Computed values

Task: estimate the DFT-LDA result for tetragonal palladium silicide (Pd₂Si) [I4/mmm, tetragonal].
Answer: minimum optical phonon frequency ω_min at the Γ point (imaginary modes negative) 168.5 cm^-1

Task: estimate the GGA-PBE result for rhombohedral CdZnO₂ [R3m, rhombohedral] (-1.5% biaxial strain parallel to (101̄0)).
Answer: minimum optical phonon frequency ω_min at the Γ point (imaginary modes negative) 57.97 cm^-1

Q: What does Stillinger-Weber (force field) give for rhombohedral CdZnS₂ [R3m, rhombohedral]?
A: The minimum optical phonon frequency ω_min at the Γ point (imaginary modes negative) is 98.46 cm^-1.

Q: What does PET-OMat-S (machine-learned potential) give for hexagonal gallium phosphide (GaP) [P6₃mc, hexagonal] (using the InP cell parameters)?
A: The minimum optical phonon frequency ω_min at the Γ point (imaginary modes negative) is 82.10 cm^-1.

Q: What does GGA-PBE give for wurtzite indium phosphide [P6₃mc, hexagonal] (ε_[0001] = +3%, uniaxial)?
A: The minimum optical phonon frequency ω_min at the Γ point (imaginary modes negative) is 54.61 cm^-1.

Task: estimate the GGA-PBEsol result for perite (PbBiO₂Cl).
Answer: minimum optical phonon frequency ω_min at the Γ point (imaginary modes negative) 69.26 cm^-1, orientationally averaged electronic relative permittivity εr,∞ 5.968 and direction-averaged n(0) 2.443

Task: estimate the PET-MAD-S 1.6 (machine-learned potential) result for hexagonal InAsS₂ [P6̄m2, hexagonal].
Answer: minimum optical phonon frequency ω_min at the Γ point (imaginary modes negative) -42.09 cm^-1

Q: What does GGA-PBEsol give for orthorhombic Si₂GeSn [Pmm2, orthorhombic]?
A: The minimum optical phonon frequency ω_min at the Γ point (imaginary modes negative) is 72.58 cm^-1.

Task: estimate the GGA-PBEsol result for trigonal NbRe₂ [P3̄m1, trigonal].
Answer: minimum optical phonon frequency ω_min at the Γ point (imaginary modes negative) 29.36 cm^-1

Task: estimate the PET-MAD-S 1.6+D3(BJ) (machine-learned potential) result for rock-salt AgBr [Fm-3m] (-1% biaxial strain in the (111) plane).
Answer: minimum optical phonon frequency ω_min at the Γ point (imaginary modes negative) 83.79 cm^-1

Task: estimate the PET-MAD-S 1.6+D3(BJ) (machine-learned potential) result for YSc3Al2N6 [Pmm2].
Answer: minimum optical phonon frequency ω_min at the Γ point (imaginary modes negative) -182.0 cm^-1

Q: What does MACE-MPA-0 (machine-learned potential) give for trigonal AuAlS₂ [P3̄m1, trigonal]?
A: The minimum optical phonon frequency ω_min at the Γ point (imaginary modes negative) is -85.67 cm^-1.

Task: estimate the MACE-MPA-0 (machine-learned potential) result for rhombohedral Cs₂ClI [R3̄m, rhombohedral].
Answer: minimum optical phonon frequency ω_min at the Γ point (imaginary modes negative) 42.64 cm^-1

Task: estimate the PBEsol+D3 result for cubic NaCsGeBr₆ [F4̄3m, cubic].
Answer: minimum optical phonon frequency ω_min at the Γ point (imaginary modes negative) -35.26 cm^-1

Q: What does GGA-PBEsol give for WC-type CrC [P-6m2] (-2% biaxial strain in the (0001) plane)?
A: The minimum optical phonon frequency ω_min at the Γ point (imaginary modes negative) is 606.9 cm^-1.

Task: estimate the PBE+D3(BJ) result for a sheet of PbI2 (+1% biaxial strain in its plane).
Answer: minimum optical phonon frequency ω_min at the Γ point (imaginary modes negative) 60.99 cm^-1

Q: What does MACE-MPA-0 (machine-learned potential) give for LaB6 [Pm-3m] (at 6 GPa)?
A: The minimum optical phonon frequency ω_min at the Γ point (imaginary modes negative) is 176.5 cm^-1.

Q: What does rVV10 give for orthorhombic bismuth oxybromide (BiOBr) [Pnma, orthorhombic]?
A: The minimum optical phonon frequency ω_min at the Γ point (imaginary modes negative) is 35.79 cm^-1.

In the lab, LaAlO3 (perovskite, R-3c) at ambient pressure shows an electronic permittivity of 4.51 (single crystal, FTIR reflectivity with factorized TO-LO fit).
Task: estimate the GGA-PBEsol result for rhombohedral lanthanum aluminate [R3̄c, rhombohedral] (at p = 6 GPa).
Answer: minimum optical phonon frequency ω_min at the Γ point (imaginary modes negative) 28.58 cm^-1 and orientationally averaged electronic relative permittivity εr,∞ 4.771

Q: What does MACE-MPA-0 (machine-learned potential) give for tetragonal TiWCo₆ [P4/mmm, tetragonal]?
A: The minimum optical phonon frequency ω_min at the Γ point (imaginary modes negative) is 136.3 cm^-1.

Task: estimate the GFN1-xTB (tight binding) result for rutile titanium dioxide [P4₂/mnm, tetragonal] (+0.75% biaxial strain parallel to (001)).
Answer: minimum optical phonon frequency ω_min at the Γ point (imaginary modes negative) -174.2 cm^-1

Q: What does PET-MAD-S 1.6 (machine-learned potential) give for monoclinic InGa₅Sb₆ [Cm, monoclinic]?
A: The minimum optical phonon frequency ω_min at the Γ point (imaginary modes negative) is 42.42 cm^-1.

Q: What does GGA-PBEsol give for NaAgO [F-43m] (-2% biaxial strain in the (001) plane)?
A: The minimum optical phonon frequency ω_min at the Γ point (imaginary modes negative) is 131.9 cm^-1.

Task: estimate the vdW-DF-cx result for hexagonal MoRu [P6̄m2, hexagonal] (at p = 7.5 GPa).
Answer: minimum optical phonon frequency ω_min at the Γ point (imaginary modes negative) 141.9 cm^-1

Q: What does GGA-PBEsol give for trigonal Pb₂SnTi₃O₉ [P3̄m1, trigonal]?
A: The minimum optical phonon frequency ω_min at the Γ point (imaginary modes negative) is -169.0 cm^-1.

Task: estimate the PBE+D3(BJ) result for 1T-HfSe2 [P-3m1] (+1.5% biaxial strain in the (0001) plane).
Answer: minimum optical phonon frequency ω_min at the Γ point (imaginary modes negative) 99.80 cm^-1

Task: estimate the GGA-PBEsol result for orthorhombic SnGeTiSiO₈ [Imm2, orthorhombic].
Answer: minimum optical phonon frequency ω_min at the Γ point (imaginary modes negative) 110.4 cm^-1

Task: estimate the MACE-MPA-0 (machine-learned potential) result for hexagonal Ru₂PdNiSi₂ [P6̄m2, hexagonal].
Answer: minimum optical phonon frequency ω_min at the Γ point (imaginary modes negative) -138.3 cm^-1

Q: What does PET-OMat-S (machine-learned potential) give for a 2D slab of tantalum dioxide (TaO₂)?
A: The minimum optical phonon frequency ω_min at the Γ point (imaginary modes negative) is 321.1 cm^-1.

Task: estimate the r2SCAN meta-GGA result for hexagonal tantalum diboride (TaB₂) [P6/mmm, hexagonal] (using the VB₂ cell parameters).
Answer: minimum optical phonon frequency ω_min at the Γ point (imaginary modes negative) 549.4 cm^-1

Q: What does PET-OMat-S (machine-learned potential) give for rhombohedral TlAlSSe [R3m, rhombohedral] (+2.25% (0001) biaxial strain, out-of-plane dimension fixed)?
A: The minimum optical phonon frequency ω_min at the Γ point (imaginary modes negative) is 32.85 cm^-1.

Task: estimate the PET-OMat-S (machine-learned potential) result for hexagonal rhodium aluminide (RhAl) [P6̄m2, hexagonal].
Answer: minimum optical phonon frequency ω_min at the Γ point (imaginary modes negative) 218.6 cm^-1